Simulation summary

* Bi2Pt3Se2 in I2_13: PBE atomic volume 23.2 Å³ per atom
* Mn2Cd2SeTe3 in Cm: SevenNet-0+D3(BJ) (machine-learned potential) atomic volume 30.9 Å³ per atom
* Cu6GaBi in P-6m2: PBE atomic volume 14.7 Å³ per atom
* WSe3 in P-42_1m, +1.6% equibiaxial strain in (001): GFN1-xTB (tight binding) (remark: doubtful: it relaxed to a cell whose proportions differ from the given one's by over 8%) atomic volume 33.6 Å³ per atom
* MnNbO4 in I-4m2: MACE-MPA-0 (machine-learned potential) (remark: doubtful: it relaxed to a cell whose proportions differ from the given one's by over 8%) atomic volume 13.0 Å³ per atom
* GaIn3Te2Se2 in F222, pressure: 3 GPa: LDA atomic volume 24.8 Å³ per atom
* LaGdO2S in P3m1: MACE-MPA-0 (machine-learned potential) atomic volume 18.6 Å³ per atom
* Ti2LiN3 in Cmcm: PET-OMAD-S (machine-learned potential) atomic volume 11.0 Å³ per atom
* Heusler SnMnNi2, -1.5% equibiaxial strain in (111): PBEsol atomic volume 13.0 Å³ per atom [experiment: unstrained SnMnNi2 (Fm-3m): volume 13.85 Å³/atom (diffraction)]
* Al7PAs6 in R3: r²SCAN atomic volume 22.5 Å³ per atom
* VAlS4 in Cmmm: PBE atomic volume 18.4 Å³ per atom
* InBPAs in Ima2: PBEsol atomic volume 18.8 Å³ per atom